Computed values

[DFT (r2SCAN)] TiPdSi2 in P4/mmm: theoretical energy gap = 0.00 eV
[DFT (PBEsol)] LiNbO3-type lithium tantalate: crystal density = 7.442 g cm⁻³, ⟨dNN⟩ = 1.945 Å, lattice parameter a = 5.144 Å, average Ta-site bond length (6 nearest neighbors) = 1.990 Å; vs measured: density 7.45 g/cm³ (3m, single crystal), a = 5.159, c = 13.745 Å (powder XRD)
[DFT (PBEsol)] Hf4NbN5 in I4/mmm: volume per atom = 11.2 Å³/atom
[DFT (PBEsol)] MnRuAs in P-62m, (0001) biaxial strain, ε = -3%: density of states within about 0.2 eV of the Fermi energy = 0.653 states/eV per atom, spin polarisation near the Fermi level = 8.05 %, highest spin magnetic moment among all atomic sites = 3.308 μB, elastic strain energy = 25.56 meV per atom, mean biaxial stress (tension positive) = -9.333 GPa
[B3LYP] Si3Ge2Sn in P3m1: theoretical lowest direct bandgap = 1.438 eV
[HSE06@PBE] SrPbZr2O6 in Pmm2, uniaxial ε_[010] = -3.6%, ε⊥ = 0 (remark: doubtful: the step to a band edge, which was taken from another method's bands, may not hold here): theoretical lowest direct bandgap = 5.038 eV
[DFT (PBEsol)] Fe2PdMn in P3m1, (0001) biaxial strain, ε = +1% (remark: not the ground state; doubtful): out-of-plane strain normal to (0001) = -0.550 %
[rev-vdW-DF2] FeWS3Se in P3m1: net magnetic moment μ = 0.29 μB/atom
[EAM (force field)] Ti2W5 in Fmmm, uniaxial ε_[001] = +1.5%, ε⊥ = 0: elastic strain energy = 4.163 meV per atom, uniaxial normal stress (compression negative) = 5.357 GPa
[DFT (PBE)] InGaNAs in Pm, (001) biaxial strain, ε = +1%: volume per atom = 19.8 Å³/atom
[DFT (r2SCAN)] Si2GeO6 in C222: theoretical energy gap = 5.27 eV
[DFT (PBEsol)] Pb2BiTaO6 in R-3: electron effective mass = 0.69 m₀
[DFT (PBEsol)] ordered TiSi0.5Ge0.5 in Pmmm, (001) biaxial strain, ε = -1.5%: lattice parameter a = 3.576 Å, unit cell dimension b = 3.715 Å, lattice parameter c = 4.427 Å, crystal density = 5.546 g cm⁻³, ⟨dNN⟩ = 2.578 Å, smallest first-neighbour distance of silicon = 2.578 Å
[DFT (PBEsol)] 10H-zinc(II) sulfide: lattice parameter a = 3.786 Å, lattice parameter c = 30.93 Å, crystal density = 4.214 g cm⁻³, ⟨dNN⟩ = 2.318 Å, smallest first-neighbour distance of sulfur = 2.318 Å, longest S–X distance (X = first-shell neighbor) = 2.323 Å; vs measured: a = 3.824, c = 31.2 Å (wurtzite 10H); ZnS (phase not stated): density 4.079 g/cm³ (300 K)
[revPBE+U] Re2MoO9 in I4/mmm, I4/mmm ordering, 56% unlike pairs: density of states within about 0.4 eV of the Fermi energy = 0.194 states/eV per atom
[PET-OMAD-S+D3(BJ) (machine-learned potential)] MgZnO2 in P4/mmm, -2.4% uniaxial strain along [110]: elastic strain energy = 4.183 meV per atom, uniaxial normal stress (compression negative) = -6.119 GPa
[DFT (r2SCAN)] NiPt5GeSi5 in Pm: volume per atom = 14.3 Å³/atom
[DFT (r2SCAN)] yttrium mononitride (YN) in P63/mmc: bulk modulus K = 137 GPa
[Stillinger-Weber (force field)] Cd3Zn2S3Se2 in Cm (remark: without LO-TO splitting): ω_max(Γ) = 440 cm⁻¹
[DFT (r2SCAN)] ReO3-type tungstic oxide: volume per atom = 13.7 Å³/atom; vs measured: WO3 (P21/c): volume 13.22 Å³/atom (diffraction)
[DFT (PBE)] HfSnSe4 in Cmmm: density of states within about 0.2 eV of the Fermi energy = 0.210 states/eV per atom
[RPBE] WRh in P4/mmm: bulk modulus K = 287 GPa
[DFT (PBEsol)] Zn3S2Se in P3m1, (0001) biaxial strain, ε = +3.6%: volume per atom = 21.3 Å³/atom
[DFT (PBEsol)] TaNbO5 in P2/m, -1% biaxial strain in the (100) plane (remark: doubtful): electron effective mass = 0.71 m₀